| Crystal | Space group | System | measured | Method | Remark | Volume per atom [Å^3/atom] |
|---|---|---|---|---|---|---|
| cubic PuTl3 | Pm-3m | - | - | DFT-HSE06 | - | 27.1 |
| InAl6P7 | R3m | +2% uniaxial strain along [11-20] | - | GFN1-xTB (tight binding) | - | 22.4 |
| monoclinic ordered SnS0.4Se0.4Te0.2 | C2/m | - | - | PET-OMat-S (machine-learned potential) | - | 27.7 |
| ScIrPdB2 | I-4m2 | - | - | DFT-HSE06 | - | 12.1 |
| RbNbO3 | R3m | - | RbNbO3 (P-1): volume = 17.27 Å³/atom (diffraction) | DFT-HSE06 | - | 13.7 |
| tetragonal LiPt3Sb4Sr2 | P-4m2 | - | - | DFT-r2SCAN | - | 23.6 |
| tetragonal AgCdCsTe2 | I-4m2 | - | - | SevenNet-0 (machine-learned potential) | - | 35.9 |
| Be2Si2P3As | P1 | P1 order with 58% unlike pairs | - | DFT-r2SCAN | - | 17.2 |
| orthorhombic Ba4NiO8Ta | Cmmm | - | - | SevenNet-0 (machine-learned potential) | - | 16.4 |
| triclinic C14H14Cl2HgN2O | P-1 | at 3 GPa | C14H14Cl2HgN2O (P-1) at ambient pressure: volume = 11.55 Å³/atom (293 K, diffraction) | HSE06+D3 | - | 9.5 |
| orthorhombic zinc silicon diphosphide | Pna21 | +1.5% uniaxial strain along [100] | - | MACE-MPA-0 (machine-learned potential) | - | 19.8 |
| rhombohedral Ag2Mn2NiO6 | R3 | - | - | PET-OMat-S+D3(BJ) (machine-learned potential) | - | 11.6 |
| Hf2GaC | R3m | - | - | DFT-PBEsol | - | 15.9 |
| orthorhombic Li3O4U | Cmmm | - | - | DFT-PBEsol | - | 10.9 |
| orthorhombic Au4Ti | Pnma | - | - | DFT-r2SCAN | - | 17.0 |
| hexagonal GaYZn | P63/mmc | - | - | DFT-r2SCAN | - | 20.1 |
| orthorhombic PdSi2Zr2 | Immm | at 4.5 GPa | - | CHGNet 0.3.0 (machine-learned potential) | - | 16.7 |
| trigonal Cu2Ni3Pt | P-3m1 | - | - | DFT-r2SCAN | - | 11.7 |
| orthorhombic Al3Co2Cu3 | Pmmm | - | - | PET-OMat-S (machine-learned potential) | - | 12.3 |
| trigonal ordered Ti0.25Zr0.75SSe | P3m1 | -1% uniaxial strain along [1-100] | - | HSE06+D3 | - | 23.4 |
| cubic Ir7Zr | Fm-3m | - | - | DFT-r2SCAN | - | 14.9 |
| tetragonal CoGeMn2 | P4/mmm | -3% biaxial strain in the (001) plane | - | DFT-HSE06 | doubtful: it relaxed to a cell whose proportions differ from the given one's by over 8% | 14.4 |
| trigonal As3B2Ga2Sb | P3m1 | +1% biaxial strain in the (10-10) plane | - | DFT-r2SCAN | - | 19.6 |
| monoclinic HfSe6Ti2 | C2/m | - | - | DFT-PBEsol | - | 22.9 |
| tetragonal HfNbSnTi | P4mm | - | - | r²SCAN+SOC | - | 19.5 |
| Rh5PtNi4 | P3m1 | -2.4% uniaxial strain along [0001] | - | DFT-PBEsol | - | 12.6 |
| rhombohedral BN4SbSi | R3 | - | - | DFT-r2SCAN | - | 14.6 |
| cubic CoNi5S8 | F-43m | - | - | DFT-PBEsol | - | 14.2 |
| tetragonal Mn3Pd12Sc | P4/mmm | - | - | DFT-PBEsol | - | 14.6 |
| cubic Pt3Ta | Fm-3m | - | Pt3Ta (Pmmn): volume = 15.39 Å³/atom (diffraction) | HISS | - | 15.7 |
| Ca2SbH | P4/nmm | - | - | DFT-PBEsol | - | 22.1 |
| TaNb10 | C2/m | - | - | DFT-r2SCAN | - | 18.0 |